We ran PBE on LaRu$_3$Si$_2$ [P6/mmm] (under biaxial strain of -0.8% in the (0001) plane) and found that its density of states within about 0.2 eV of the Fermi level is 1.021 states/eV per atom, its energy relative to the unstrained cell is 1.579 meV/atom and its mean in-plane stress, positive in tension is -1.753 GPa.
When D022 NbNi$_3$ is calculated with PBE, the volume is 12.4 Å³/atom. Experimentally, NbNi3 (I4/mmm) has a volume of 12.14 Å³/atom (diffraction).
We ran AM05 on E-phase NiSiTi (under biaxial strain of +3% in the (001) plane) and found that its volume is 13.3 Å³/atom. As measured, unstrained NiSiTi (Pnma) has a volume of 13.19 Å³/atom (diffraction).
We ran PBE on gamma-H$_2$Mg [Pbcn] (under biaxial strain of -1% in the (001) plane) and found that its lattice constant a is 4.451 Å, its lattice constant b is 5.378 Å, its lattice constant c is 4.945 Å, its density is 1.477 g/cm³, its mean distance to the nearest neighbour is 1.904 Å and its shortest distance from Mg to its first shell of neighbours is 1.904 Å. As measured, H2Mg (Pbcn) has a = 4.521, b = 5.438, c = 4.934 Å (295 K, powder diffraction, on the paper's own axes). As measured, unstrained H2Mg (tetragonal, P42/mnm) has a density of 1.45 g/cm³ (298 K).
When Co$_2$GaSn [P4/mmm] (P = 9 GPa) is calculated with LDA (remark: doubtful: the average over energy may be far from the value at the Fermi level itself, and can even change the other way), the density of states within about 0.2 eV of the Fermi level is 0.471 states/eV per atom and the spin polarisation near the Fermi level is 13.03 %.
We ran PBE on K4AgAuSbAs [Cm] and found that its hole mass (harmonic mean over directions) is 1.441 m_e.
When Fe$_2$O$_3$ [R-3c] (under biaxial strain of +0.5% in the (10-10) plane) is calculated with PBEsol, the calculated band gap is 0.00 eV. Experimentally, unstrained Fe2O3 (hematite (corundum type), R-3c) has a band gap of 2.0 eV (literature experiment).
We ran r²SCAN on Cu3GaN [Pm-3m] (at 7.5 GPa) and found that its density of states within about 0.2 eV of the Fermi level is 0.353 states/eV per atom.
We ran PBE on Mg$_6$S$_3$SeTe$_2$ [P31m] and found that its elastic constant C33 is 68.01 GPa, its elastic constant C44 is 14.16 GPa, its Poisson's ratio (Hill average) is 0.340, its longitudinal speed of sound in a polycrystal is 4.698 km/s, its transverse speed of sound in a polycrystal is 2.315 km/s and its elastic Debye temperature is 257.5 K.
When V [Im-3m] is calculated with PBEsol, the volume is 12.9 Å³/atom. In experiments on it, the volume is 13.83 Å³/atom (298 K, diffraction).
We ran WC on Fe [Fm-3m] (remark: doubtful) and found that its density of states within about 0.2 eV of the Fermi level is 1.606 states/eV per atom and its mean Fermi velocity is 3.781 10⁵ m/s.
When AlLi [P-6m2] is calculated with PBEsol (remark: without LO-TO splitting), the highest zone-center phonon is 407 cm-1.
When In2Ga2Sb3P [R3m] (+2% biaxial strain in the (0001) plane, other dimensions held) is calculated with PET-OMat-S (machine-learned potential), the energy relative to the unstrained cell is 7.264 meV/atom and the mean in-plane stress, positive in tension is 1.815 GPa.
When C$_4$Ge$_2$Si$_3$Sn$_3$ [P3m1] is calculated with PBE, the density of states within about 0.4 eV of the Fermi level is 0.141 states/eV per atom.
We ran HSE06@PBE on CdSSeZn [P3m1] and found that its calculated smallest direct gap is 1.552 eV. Experiment gives Cd0.5Zn0.5S0.5Se0.5 (wurtzite, P63mc) a band gap of 2.43 eV (film, 300 K, optical transmission).
When a 2D form of Bi$_4$Se$_3$Te$_3$ is calculated with HSE06, the calculated band gap is 1.33 eV.
We ran MACE-MPA-0 (machine-learned potential) on HfMo3N4 [C2/m] and found that its formation energy is -0.59 eV/atom.
When BiO$_3$Ru [P4mm] is calculated with PW91 (remark: doubtful: it includes the strain energy of another functional's geometry), the formation energy is -0.93 eV/atom.
We ran PBE on AlB$_2$P$_3$ [P3m1] (uniaxial [0001] strain of -0.5%) and found that its mean transverse strain is 0.073 %.
When CoCr$_2$Ga [Fm-3m] is calculated with WC, the density of states within about 0.2 eV of the Fermi level is 1.160 states/eV per atom, the mean Fermi velocity is 1.860 10⁵ m/s, the spin polarisation near the Fermi level is 50.95 % and the largest spin moment on one atom is 2.128 μB.
When Al$_2$RbZn$_2$ [I4/mmm] is calculated with LDA (remark: without LO-TO splitting), the highest zone-center phonon is 247 cm-1.
When STeW [R3m] (P = 2 GPa) is calculated with vdW-DF-cx, the hole mass (harmonic mean over directions) is 0.736 m_e.
We ran PBE on LuScTa2O8 [P2] (-1.5% biaxial strain in the (001) plane) (remark: doubtful) and found that its electron effective mass is 1.91 m_e.
We ran PBEsol on AlGeZn [P4mm] and found that its formation energy is 0.17 eV/atom.